When monoclinic CdHgTe$_{2}$ in Cm, #8 (ordered Cm structure with 39% unlike-atom pairs) is calculated with GGA-PBEsol, the V/N is 34.3 Å³/atom. We ran PET-OMat-S (machine-learned potential) on monoclinic Zn$_{4}$S$_{3}$Se in Pm, #6 (uniaxial strain ε = +1.5% along [001]) and found that its V/N is 21.2 Å³/atom. We ran GGA-PBEsol on Ga8SnGeO16 in P-1 (-1% biaxial strain in the (010) plane) (remark: doubtful) and found that its directionally averaged hole effective mass (harmonic mean) is 3.070 mₑ. We ran GGA-PBE on monoclinic LuYTa$_{2}$O$_{8}$ in P2, #3 and found that its mass density is 8.322 g/cm^3, its average nearest-neighbour interatomic distance is 1.988 Å, its lattice parameter a is 5.120 Å, its b is 5.572 Å, its c-axis length is 5.301 Å and its conventional unit-cell parameter β is 95.94 degrees. We ran r²SCAN+rVV10 on rhombohedral Sn$_{3}$Si$_{4}$C$_{3}$Ge$_{4}$ in R3m, #160 and found that its mean density of states in a window of roughly ±0.4 eV centred on E$_{F}$ is 0.249 states/eV per atom. We ran rSCAN on hexagonal AlSi$_{3}$ in P$\bar{6}$m2, #187 (remark: doubtful: it includes the strain energy of another functional's geometry) and found that its E$_{f}$ is 0.54 eV atom⁻¹. We ran GGA-PBEsol on bixbyite V$_{2}$O$_{3}$ and found that its mass density is 4.976 g/cm^3, its average nearest-neighbour interatomic distance is 1.950 Å, its lattice parameter a is 9.284 Å and its average of the 6 shortest interatomic distances from the V site is 2.003 Å. As measured, V2O3 (Ia-3) has a = 9.382 Å (cubic bixbyite, 4 K, neutron powder diffraction). As measured, V2O3 (R-3c) has a density of 4.85 g/cm³. We ran GGA-PBEsol on hexagonal SiP$_{2}$O$_{7}$ in P6$_{3}$/m, #176 ((0001) plane strained biaxially by +1%) and found that its strain energy E$_{s}$ is 0.644 meV atom⁻¹ and its avg. in-plane stress (+ = tension) is 1.406 GPa. When monoclinic Hf$_{8}$C$_{3}$N$_{3}$ in C2/m, #12 (ordered C2/m structure with 33% unlike-atom pairs) is calculated with GGA-PBEsol, the E$_{f}$ is -1.29 eV atom⁻¹. We ran r²SCAN on LiMg2Ag in Fm-3m and found that its V/N is 18.2 Å³/atom. We ran GGA-PBE on orthorhombic SnSiO$_{4}$ in Cmmm, #65 (uniaxial strain ε = -1% along [001]) and found that its lattice parameter a is 6.357 Å, its b is 6.517 Å, its c-axis length is 2.949 Å, its mass density is 5.729 g/cm^3, its average nearest-neighbour interatomic distance is 1.853 Å and its min. O–1NN distance is 1.782 Å. When rhombohedral MgSiO$_{3}$ in R3c, #161 (uniaxial strain ε = -3% along [0001]) is calculated with HSE06@PBE, the computed VBM–CBM gap is 7.26 eV. In experiments on unstrained MgSiO3 (enstatite, Pbca), the band gap is 8.8 eV (300 K, normal-incidence specular reflectance).